Simulation summary

MgZn2O3 in I4/mmm
functional: SevenNet-0 (machine-learned potential)
volume: 10.0 Å³ per atom

zinc blende ZnS, +1.5% biaxial strain parallel to (001)
functional: DFT-PBE
mean electron effective mass: 0.18 electron masses
lab value: unstrained ZnS (zincblende, F-43m): electron mass 0.34 m_e (average mass at zone centre)

TaMoN in R3m, no. 160
functional: DFT-PBEsol
elastic constant C13: 248.1 GPa
elastic constant C33: 463.2 GPa
elastic constant C44: 72.17 GPa
Drude plasma energy (mean over directions): 4.872 eV
Drude plasma energy (in the basal plane): 4.845 eV
Drude plasma energy (along c): 4.927 eV

Ba3CdO4 in Pm-3m, no. 221
functional: DFT-PBEsol
elastic Debye temperature: 298.3 K

AlB2N2P in P3m1, no. 156
functional: PBE0
calculated smallest direct gap: 3.158 eV

CsCl-type ScAg, +1% [001] uniaxial strain
functional: DFT-PBEsol
volume: 19.4 Å³ per atom
lab value: unstrained ScAg (Pm-3m): volume 19.86 Å³/atom (diffraction)

TaRuCN in P3m1, no. 156
functional: PW91
calculated band gap: 0.00 eV

hcp Mg, +3% biaxial strain parallel to (0001)
functional: DFT-PBE
density of states within about 0.2 eV of the Fermi level: 0.439 states/eV per atom
mean Fermi velocity: 9.292 10⁵ m/s
Drude plasma energy (mean over directions): 7.545 eV
Drude plasma energy (in the basal plane): 7.514 eV
Drude plasma energy (along c): 7.606 eV
resistivity times mean free path, ρλ (mean over directions): 9.942 10⁻¹⁶ Ω m²